According to DFT-r2SCAN, Ge<sub>2</sub>N<sub>2</sub>O (Cmc2<sub>1</sub>) (uniaxially strained by +3% along [010]) has a static dielectric constant of 7.2. According to DFT-r2SCAN, HfO2 (Pbca) has a static dielectric constant of 17.8. Measurements on HfO2 (phase not stated) find a static permittivity of 25 (298 K). At the DFT-PBEsol level, KMgAsCl6 (P312) (on the lattice of KMgSbCl6) shows a static dielectric constant of 12.4. According to DFT-r2SCAN, In<sub>2</sub>Ga<sub>4</sub>AlP<sub>7</sub> (Imm2) (uniaxially strained by +1% along [100]) has a static dielectric constant of 11.6. At the DFT-PBEsol level, tellurium trioxide (R-3c) shows a static dielectric constant of 14.7. At the DFT-r2SCAN level, YBiO3 (R-3) (at 2 GPa) shows a static dielectric constant of 26.3. According to DFT-PBEsol, KScS<sub>2</sub> (R-3m) has a static dielectric constant of 14.2. According to DFT-r2SCAN, NaYAs2O7 (C2) (-2% uniaxial strain along [100]) has a static dielectric constant of 10.2. According to DFT-PBEsol, Ag<sub>2</sub>CdSiS<sub>4</sub> (Pmn2<sub>1</sub>) (+1.2% isotropic strain within the (010) plane) (remark: doubtful) has a static dielectric constant of 9.8. According to r2SCAN+D4, lithium hydrogen sulfide (Ama2) has a static dielectric constant of 4.9. At the DFT-PBEsol level, cubic spinel zinc germanate shows a static dielectric constant of 12.8. As measured, Zn2GeO4 (R-3) has a static permittivity of 7.02 (polycrystal, infrared dispersion analysis). According to DFT-PBEsol, Sr2Ca4TeSeS4 (No. 5) has a static dielectric constant of 13.2. According to DFT-PBEsol, davemaoite (calcium metasilicate) (Pm-3m) (uniaxially strained by -1% along [001]) has a static dielectric constant of 20.8. When unstrained CaSiO3 (wollastonite, P-1) is measured, the static permittivity is 6 (at 10 kHz). According to DFT-PBEsol, K2YBiTe4 (P2/m) has a static dielectric constant of 18.7. According to DFT-r2SCAN, MgAg<sub>2</sub>SiS<sub>4</sub> (I-4) has a static dielectric constant of 7.7. At the DFT-PBEsol level, MgZn2Se3 (P31m) shows a static dielectric constant of 9.2. According to DFT-PBEsol, SrCaAlNbO<sub>6</sub> (F-43m) has a static dielectric constant of 127.2. According to DFT-r2SCAN, FrAg<sub>3</sub>S<sub>2</sub> (C2/m) has a static dielectric constant of 6.4. At the r2SCAN+D3(BJ) level, Sc<sub>3</sub>AlO<sub>6</sub> (R-3) shows a static dielectric constant of 12.9. At the DFT-PBEsol level, LuInSe<sub>2</sub> (R-3m) (remark: doubtful) shows a static dielectric constant of 30.1. According to DFT-r2SCAN, LaSeO<sub>3</sub>Cl (P2<sub>1</sub>/m) has a static dielectric constant of 8.7. At the DFT-PBEsol level, the rubidium potassium gold arsenide RbK4AuAs2 (R-3m, no. 166) (remark: doubtful) shows a static dielectric constant of 15.2. At the DFT-PBEsol level, AgCu<sub>2</sub>PS<sub>4</sub> (Pmn2<sub>1</sub>) (under biaxial strain of +1.6% in the (001) plane, other dimensions fixed) (remark: doubtful) shows a static dielectric constant of 11.2. At the DFT-PBEsol level, BaPdO<sub>3</sub> (P6<sub>3</sub>mc) shows a static dielectric constant of 14.9.